Simulation summary

Q: What does vdW-DF-cx give for Cd2Zn2Se3Te in C2 (+1% biaxial strain in the (001) plane)?
A: The theoretical band gap is 0.75 eV.

Task: estimate the HSE06+D3(BJ) result for orthorhombic CF3I in Cmce (at a pressure of 1.5 GPa).
Answer: theoretical band gap 4.43 eV

Measurements on CdSe (P63mc) find a band gap of 1.73 eV (wurtzite, at Γ).
Task: estimate the HSE06+D3(BJ) result for wurtzite CdSe.
Answer: theoretical band gap 1.67 eV

Q: What does r²SCAN-L give for monoclinic ZrTi2Se6 in C2/m?
A: The theoretical band gap is 0.00 eV.

Q: What does M06-SX give for trigonal Sc2H2FBr3 in P3m1 (applied [11-20]–[0001] shear of +2.25%)?
A: The theoretical band gap is 4.43 eV.

Task: estimate the GW (G₀W₀@HSE06) result for trigonal Cs2PtC6N6 in P-31m.
Answer: theoretical band gap 9.80 eV

Q: What does HSE give for trigonal BaTiV2O8 in P-3m1?
A: The theoretical band gap is 3.73 eV.

When ZnTe (P63mc) is measured, the band gap is 2.3 eV (nanostructure, micro-photoluminescence of single nanowires at room temperature).
Task: estimate the HSE12s result for wurtzite ZnTe.
Answer: theoretical band gap 2.32 eV